Computed values

| Compound | Space group | Case | Method | Remark | Result | expt. |
|---|---|---|---|---|---|---|
| orthorhombic FeS$_{2}$ | - | - | PET-OMAD-S (machine-learned potential) | without LO-TO splitting | highest optical phonon frequency at Γ 459 cm⁻¹ | highest zone-centre phonon = 455 cm⁻¹ (Raman scattering) |
| SiGe$_{5}$N$_{8}$ | Pm | +3% biaxial strain in (001), no Poisson relaxation | PBE | - | average in-plane stress (tensile positive) 11.81 GPa | - |
| SrTaNb$_{2}$O$_{6}$ | Amm2 | uniaxial strain ∥ [001]: -0.8% | LDA | - | mean atomic volume 12.2 Å³ per atom | - |
| GaAl$_{2}$Sb$_{3}$ | Cm | - | PBEsol | - | mean atomic volume 29.1 Å³ per atom | - |
| Ta$_{5}$B$_{2}$Si | I4/mcm | cell parameters taken from V$_{5}$B$_{2}$Si | r2SCAN | - | calculated E$_{gap}$ 0.00 eV | - |
| PbFCl-type ZrOS | - | (001) biaxial strain, ε = +2% | PBE | - | mean atomic volume 14.2 Å³ per atom | unstrained ZrOS (P213): volume = 15.40 Å³/atom (diffraction) |
| MgHgZnS$_{3}$ | P3m1 | (0001) biaxial strain, ε = -2.4% | MACE-MPA-0 (machine-learned potential) | - | elastic strain energy 8.416 meV atom⁻¹; average in-plane stress (tensile positive) -2.430 GPa | - |
| rocksalt NaF | - | - | PBE | - | mean atomic volume 13.1 Å³ per atom | volume = 12.49 Å³/atom (341 K, diffraction) |
| HfZrSe$_{4}$ | R$\bar{3}$m | at p = 6 GPa | PET-MAD-S 1.6 (machine-learned potential) | - | mean atomic volume 20.7 Å³ per atom | - |
| TaTi$_{3}$Si$_{4}$ | Pmmm | - | PET-OMat-S (machine-learned potential) | - | bulk elastic modulus 141 GPa | - |
| In$_{3}$Ga$_{5}$Se$_{6}$S$_{2}$ | P3m1 | (0001) biaxial strain, ε = +2% | PET-OMAD-S+D3(BJ) (machine-learned potential) | - | mean atomic volume 24.6 Å³ per atom | - |
| 1T-PtSe$_{2}$ | - | cell parameters taken from PtS$_{2}$ | LDA | - | electronic density of states near the Fermi level (within about 0.2 eV) 0.282 states/eV per atom; mean Fermi speed 4.282 10⁵ m/s | - |
| GeSiC$_{2}$ | R3m | cell parameters taken from SnSiC$_{2}$ | PBE0@PBE | - | calculated E$_{gap}$ 2.91 eV | - |
| cristobalite-type GeO$_{2}$ | P4$_{1}$2$_{1}$2 | (110) biaxial strain, ε = -0.8% | PBEsol | - | mean atomic volume 14.7 Å³ per atom | unstrained GeO2 (P42/mnm): volume = 9.23 Å³/atom (diffraction) |
| Na$_{4}$SnO$_{3}$ | Cc | -2.4% biaxial strain in (100), no Poisson relaxation | PBEsol | - | hole effective mass (harmonic mean over directions) 1.935 mₑ; elastic strain energy 5.824 meV atom⁻¹; average in-plane stress (tensile positive) -2.272 GPa | - |
| CuCrO$_{4}$ | - | 2D slab | RPBE | - | electronic density of states near the Fermi level (within about 0.2 eV) 0.417 states/eV per atom; DOS spin polarization near E$_{F}$ 44.81 % | - |
| Ta$_{4}$NbCr$_{3}$C$_{4}$ | Pm | - | r²SCAN+rVV10 | - | electronic density of states near the Fermi level (within about 0.4 eV) 0.533 states/eV per atom | - |
| Li$_{2}$TaNbO$_{6}$ | R3 | at p = 8 GPa | GW (G0W0@PBE) | - | calculated minimum direct band gap 5.284 eV | - |
| W$_{5}$Co | Cmmm | at p = 2.5 GPa | EAM (force field) | - | mean atomic volume 15.3 Å³ per atom | - |
| LaAg$_{3}$Si$_{2}$ | P6/mmm | - | PBEsol | - | electronic density of states near the Fermi level (within about 0.2 eV) 0.437 states/eV per atom | - |
| Sr$_{3}$Co$_{2}$Ga$_{6}$ | Immm | - | PBE | - | largest on-site spin moment 0.630 μ_B | - |
| wurtzite InN | - | (0001) biaxial strain, ε = -0.75% | PBE+D3(BJ) | without LO-TO splitting | highest optical phonon frequency at Γ 550 cm⁻¹ | InN (F-43m): highest zone-centre phonon = 457 cm⁻¹ (film, Raman scattering) |
| Mg$_{4}$ZrSnO$_{8}$ | P2/m | (001) biaxial strain, ε = +1.5% | rev-vdW-DF2 | - | effective mass of electrons 0.40 mₑ | - |
| CuGaW$_{2}$O$_{8}$ | P2 | - | PBEsol | - | calculated minimum direct band gap 0.597 eV | - |